{"compound": "MgMnSc₂ intermetallic", "space_group": "Pmm2, no. 25", "system": "at 8 GPa", "method": "DFT-PBEsol", "V/N [Å³/atom]": 17.6}
{"compound": "O8 Si3 Ti1", "space_group": "R3m, no. 160", "system": "uniaxial strain ε = -4.5% along [11̄00]", "method": "DFT-PBEsol", "V/N [Å³/atom]": 18.5}
{"compound": "RuCo2Cu", "space_group": "Cm", "system": "+1.5% biaxial strain in the (100) plane", "method": "DFT-PBE", "V/N [Å³/atom]": 12.3}
{"compound": "ordered CdS₀.₅Se₀.₅", "space_group": "P4̄m2, no. 115", "system": "P4̄m2 site ordering, fraction of unlike pairs = 33%", "method": "DFT (LDA)", "V/N [Å³/atom]": 25.9}
{"compound": "YIn₂N₃ (yttrium indium nitride)", "space_group": "P3̄m1, no. 164", "method": "DFT-PBE", "V/N [Å³/atom]": 13.6}
{"compound": "NaSbOSe", "space_group": "R3m", "method": "DFT-PBEsol", "V/N [Å³/atom]": 19.1}
{"compound": "L10 iron platinum", "space_group": "P4/mmm, no. 123", "system": "at 10 GPa", "method": "DFT-PBE", "V/N [Å³/atom]": 13.4, "experiment": "FePt (P4/mmm) at ambient pressure: volume 13.70 Å³/atom (diffraction)"}
{"compound": "hafnium oxide", "space_group": "Pca2₁, no. 29", "system": "uniaxial strain ε = +2% along [100]", "method": "DFT-PBE", "V/N [Å³/atom]": 11.4, "experiment": "unstrained HfO2 (P21/c): volume 11.53 Å³/atom (diffraction)"}
{"compound": "Ge1 In2 O7 Si1", "space_group": "Cm, no. 8", "method": "DFT-PBE", "V/N [Å³/atom]": 13.0}
{"compound": "Ge1 Pd1 Pt3 Si3", "space_group": "Pm, no. 6", "system": "under biaxial strain of -0.5% in the (010) plane", "method": "DFT-r2SCAN", "V/N [Å³/atom]": 15.3}
{"compound": "TaPbSe₂ (tantalum lead selenide)", "space_group": "P6̄m2, no. 187", "system": "uniaxial strain ε = -2% along [112̄0]", "method": "DFT-PBEsol", "V/N [Å³/atom]": 23.4, "experiment": "unstrained TaPbSe2 (P-6m2): volume 23.96 Å³/atom (diffraction)"}
{"compound": "aktashite (Cu₆Hg₃As₄S₁₂)", "system": "uniaxial strain ε = +1% along [0001]", "method": "PET-MAD-S 1.6 (machine-learned potential)", "V/N [Å³/atom]": 20.6, "experiment": "unstrained Cu6Hg3As4S12 (R3): volume 20.31 Å³/atom (diffraction)"}
{"compound": "wadsleyite (Mg2SiO4)", "space_group": "Imma", "system": "+0.5% uniaxial strain along [001]", "method": "rigid-ion Morse (force field)", "V/N [Å³/atom]": 9.9, "experiment": "unstrained Mg2SiO4 (Imma): volume 9.63 Å³/atom (diffraction)"}
{"compound": "F2 Fe1 O2 Sb1", "space_group": "C2/c, no. 15", "method": "DFT-PBEsol", "V/N [Å³/atom]": 13.1, "experiment": "volume 13.15 Å³/atom (293 K, diffraction)"}
{"compound": "Al3 As1 Sb2", "space_group": "P3m1, no. 156", "method": "PBEsol+D3", "V/N [Å³/atom]": 26.6}
{"compound": "cuprous aluminum tetrachloride", "space_group": "P2/m, no. 10", "system": "uniaxial strain ε = +2.4% along [100]", "method": "PBE+D3(BJ)", "V/N [Å³/atom]": 21.1, "experiment": "unstrained CuAlCl4 (Pna21): volume 25.06 Å³/atom (293 K, diffraction)"}
{"compound": "Ge1 O6 Sc2 Ti1", "space_group": "R3, no. 146", "method": "DFT (LDA)", "V/N [Å³/atom]": 11.4}
{"compound": "orthorhombic palladium monogermanide", "method": "SevenNet-0 (machine-learned potential)", "V/N [Å³/atom]": 16.6, "experiment": "volume 15.75 Å³/atom (diffraction)"}
{"compound": "Ag₃Ga₃Sn₂ intermetallic", "space_group": "Pmm2, no. 25", "system": "at 1 GPa", "method": "PET-OMat-S (machine-learned potential)", "V/N [Å³/atom]": 20.4}
{"compound": "TiWMoC₂ (titanium tungsten molybdenum carbide)", "space_group": "R3m, no. 160", "method": "PET-OMat-S (machine-learned potential)", "V/N [Å³/atom]": 11.8}
{"compound": "Sn3PO4F3", "space_group": "R3", "system": "+0.5% biaxial strain in the (0001) plane", "method": "DFT (LDA)", "V/N [Å³/atom]": 16.1, "experiment": "unstrained Sn3PO4F3 (R3): volume 17.34 Å³/atom (diffraction)"}
{"compound": "germanium-I", "method": "DFT (LDA)", "V/N [Å³/atom]": 21.9, "experiment": "volume 22.63 Å³/atom (diffraction)"}
{"compound": "zircon-type LuPO4", "space_group": "I41/amd", "method": "PET-OMAD-S (machine-learned potential)", "V/N [Å³/atom]": 11.7, "experiment": "volume 11.44 Å³/atom (298 K, diffraction)"}
{"compound": "RuIr intermetallic", "space_group": "Pm3̄m, no. 221", "method": "MACE-MPA-0 (machine-learned potential)", "V/N [Å³/atom]": 14.9}